Formula & Space group & experiment & Theory & Remark & V/N [Å^3/atom] \\
\hline
HgO & P3221 & HgO (Imm2): volume = 16.13 Å³/atom (diffraction) & r2SCAN+D3(BJ) & doubtful: two programs disagree under rev-vdW-DF2 & 16.2 \\